compound & symmetry & case & method & cell volume per atom [Å3/atom] & experimental value \\
\hline
MgIn₂Se₂S₂ & P1 & - & PET-MAD-S 1.6 (machine-learned potential) & 27.2 & - \\
YSc₃In₂N₆ & P3m1 & - & DFT (PBEsol) & 12.1 & - \\
YAu₂In & I4/mmm & - & DFT (PBEsol) & 20.4 & YAu2In (Fm-3m): volume = 20.58 Å³/atom (diffraction) \\
Ba₂AuAs & R3m & - & DFT (PBEsol) & 36.3 & - \\
ZrCdGa₂ & P4/mmm & P = 1.5 GPa & HSE06 hybrid DFT & 18.0 & - \\
Zr₃SiSe & Cmcm & - & OFR2 & 20.4 & - \\
AgKH₂ & R3m & - & r2SCAN meta-GGA & 14.5 & - \\
RbAlSe2 & I4/mcm & - & optB88-vdW & 28.2 & - \\